DFT results

## AuCN [No. 183]
HSE results
calculated E_gap: 1.5 eV

## K3MgNp2O9 [P-3m1]
HSE results
calculated E_gap: 2.2 eV

## CuC10N4H4S4Cl2 [No. 2]
HSE results
calculated E_gap: 1.4 eV

## Cu3Cr9Se16 [R3m]
HSE results
calculated E_gap: 0.0 eV

## InB3O6 [No. 72]
HSE results
calculated E_gap: 4.3 eV

## PdPt3S8 [No. 166]
HSE results
calculated E_gap: 1.0 eV

## NaAuSiH6 [P1]
HSE results
calculated E_gap: 4.1 eV

## cubic MgO2
GW (G0W0 from r²SCAN) results
calculated E_gap: 8.2 eV
experimental value: MgO2 (Pa-3): optical gap 4.41 eV (nanostructure, UV-Vis absorption)

## Cs2CrH4F10 [No. 14]
HSE results
calculated E_gap: 3.3 eV

## KSr2Cr2F11 [No. 139]
HSE results
calculated E_gap: 6.0 eV

## Rh6Zn2B [No. 225]
r²SCAN results
calculated E_gap: 0.0 eV

## melilite-type Eu2P3N7
HSE results
calculated E_gap: 1.9 eV